Calculated properties

At the r²SCAN+SOC level, orthorhombic CdZnO2(010) surface in Cmc21 (19.0 Å thin film) shows a calculated E_g^dir of 0.230 eV.

At the r2SCAN meta-GGA level, a neutral Zn-on-Cu antisite (13-fold site) in Cu7Zn2 in P-62m (27-atom cell) shows a N(E) within ~0.4 eV of E_F of 0.279 states/eV per atom.

At the GGA-PBEsol level, Ga substituting for Pt (site 2 of 3) in Sr2Pt4NiGe3 in P-4m2 (6.25% Ga) shows a N(E) within ~0.4 eV of E_F of 0.681 states/eV per atom.

At the optB88-vdW level, orthorhombic MoAs2(010) surface in Cmc21 (11.7 Å thin film) shows a WF of 4.8 eV.

According to r2SCAN meta-GGA, a neutral Ta self-interstitial in tetragonal Sr2TaO4 in I4/mmm (35-atom supercell, referenced to the pure elements) (remark: doubtful: it includes the strain energy of another functional's geometry) has an E_f of 6.8 eV.

At the HSE06 hybrid DFT level, tetragonal VW(110) surface in P4/nmm (8.7 Å thin film) shows a calculated E_gap of 0.0 eV.

According to SevenNet-0 (machine-learned potential), hexagonal Ta5CN4 in P-6m2 has a polycrystalline shear modulus in the Voigt-Reuss-Hill approximation of 139.4 GPa, a VRH-averaged elastic modulus E of 364.1 GPa, a C11 of 468.5 GPa, a C12 of 195.7 GPa, a C13 of 206.1 GPa and a C33 of 718.8 GPa.

At the r²SCAN+D3(BJ)-ATM level, hexagonal Zr3CuAl3Ge2 in P-62m shows a N(E) within ~0.4 eV of E_F of 0.327 states/eV per atom.

At the r2SCAN meta-GGA level, Hf incorporated on the Ti sublattice in orthorhombic TiIrSi in Pnma (dopant: Hf, 25%) shows an a of 6.322 Å, a b-axis length of 3.878 Å, a lattice constant c of 7.251 Å, an average of the 11 shortest interatomic distances from the doping site of 2.851 Å and an atomic volume change ΔΩ/Ω_0 of 2.141 %.

At the HSE06 hybrid DFT level, the (110) surface of NbWO4 in I41md (4.9 Å film) shows a calculated E_gap of 0.0 eV.

According to HISS, a two-dimensional structure of monoclinic Sn2O3 in C2/m (1-layer) has a calculated E_g^dir of 3.164 eV and a hole effective mass m_h* harmonically averaged over directions of 0.836 m0.

At the HISS level, a neutral P-on-As antisite (site 2 of 2) in In2PAs in P1 (32-atom cell) shows a calculated largest eigenvalue gap in the neighborhood of the Fermi level of 1.216 eV and a calculated electronic gap between occupied and empty levels of 1.216 eV.

According to GGA-PBEsol, a slab cut parallel to the (110) plane of Fe5CoNi4 (~8 Å slab cut parallel to {310} of the tetragonal parent structure, with Pd occupying the outermost Fe sites) has a magnetic moment of 1.6 μB per atom.

At the GGA-PBEsol level, a neutral vacancy on the Sc sublattice (next to 3 C) in rhombohedral Sc8C3Se4O in R-3m (32-atom supercell, referenced to the pure elements) shows an E_f of 5.3 eV.

At the HSE06 hybrid DFT level, CoAgAl in I4mm shows a N(E) within ~0.2 eV of E_F of 0.289 states/eV per atom and a mean carrier speed at the Fermi energy of 7.407 10⁵ m/s.

According to SG4, trigonal Fr2KCl3 in P-3m1 has a K_0 of 13 GPa.

According to GGA-PBEsol, Fe13Sn2Ge in P4/mmm has a ΔE_f of 0.0 eV atom⁻¹.

At the GGA-PBEsol level, Cd2ZrO4 in P4322 shows an E_onset (α = 10 μm⁻¹) of 3.241 eV, a R at 589 nm of 17.07 %, a real refractive index (589 nm) of 2.408, an extinction coefficient k at 589 nm of 0.020, a real refractive index (193 nm) of 1.962 and an extinction coefficient k at 193 nm of 1.080.

According to r2SCAN meta-GGA, Ti incorporated on the Ge sublattice in wurtzite-derived MgGeN2 (substituted fraction x = 1/8) has a calculated largest eigenvalue gap in the neighborhood of the Fermi level of 3.587 eV and a calculated electronic gap between occupied and empty levels of 3.587 eV. Experimentally, MgGeN2 (Pna21) has a band gap of 4.28 eV (film, optical transmittance).

At the MACE-MPA-0 (machine-learned potential) level, trigonal PdAgSn2 in P-3m1 shows a polycrystalline shear modulus in the Voigt-Reuss-Hill approximation of 15.60 GPa, a VRH-averaged elastic modulus E of 43.23 GPa, a C11 of 77.15 GPa, a C12 of 62.02 GPa, a C13 of 42.64 GPa and a C33 of 120.9 GPa.

At the r²SCAN+SOC level, rhombohedral Ta2Mo5 in R-3m (remark: doubtful: it includes the strain energy of another functional's geometry) shows a ΔE_f of -0.2 eV atom⁻¹.

According to GGA-PBEsol, Heusler ScPd2In in Fm-3m has a volume per atom of 17 Å³/atom.

According to B1WC, monoclinic AgCuAlGaSe4 in Pm has a volume per atom of 23 Å³/atom.

According to GGA-PBEsol, monoclinic Mg3Zn2Cd4Se9 in Cm has a hole effective mass m_h* harmonically averaged over directions of 0.254 m0 and a mixing energy relative to MgCd2Se3 and MgZn2Se3 in the P3m1 structure of -0.502 meV/atom.

At the PET-MAD-S 1.6 (machine-learned potential) level, cubic TaNbWRu in F-43m shows a polycrystalline shear modulus in the Voigt-Reuss-Hill approximation of 95.65 GPa, a VRH-averaged elastic modulus E of 246.2 GPa, a C11 of 337.6 GPa, a C12 of 119.8 GPa, a C44 of 87.70 GPa and a Poisson's ratio ν_H in the Hill approximation of 0.287.

At the r²SCAN+rVV10 level, a neutral vacancy on the Al sublattice in triclinic TiAlV2C4 in P-1 (32-atom supercell, referenced to the pure elements) shows an E_f of 4.3 eV.

At the r²SCAN+D3(BJ) level, a neutral vacancy on the As sublattice (site 3 of 5) in orthorhombic GaAl7As8 in Amm2 (supercell size: 64 atoms) shows a net spin magnetic moment per cell of 1 μ_B and a highest spin magnetic moment among all atomic sites of 0.085 μ_B.

According to r2SCAN meta-GGA, orthorhombic KCNS(010) surface (13.1 Å thin film) has an E_vac − E_CBM of 1.6 eV.

According to PET-MAD-S 1.6 (machine-learned potential), a neutral Au-on-Pd antisite in Pd2AuSn4 in R-3m (28-atom cell, from the pure elements) has an E_f of 0.8 eV.

At the r2SCAN meta-GGA level, tetragonal MgRuFeP2 in I-4m2 shows an a of 3.913 Å and a lattice constant c of 9.018 Å.

According to r²SCAN+rVV10, orthorhombic ZnGa8Al2 in Cmmm has a N(E) within ~0.4 eV of E_F of 0.355 states/eV per atom.

According to BEEF-vdW, a slab cut parallel to the (11-20) plane of In4P3As (thickness ≈ 10 Å, indexed as {110} in the underlying cubic cell, N substituted for the outermost As) has an E_vac − E_CBM of 4.5 eV.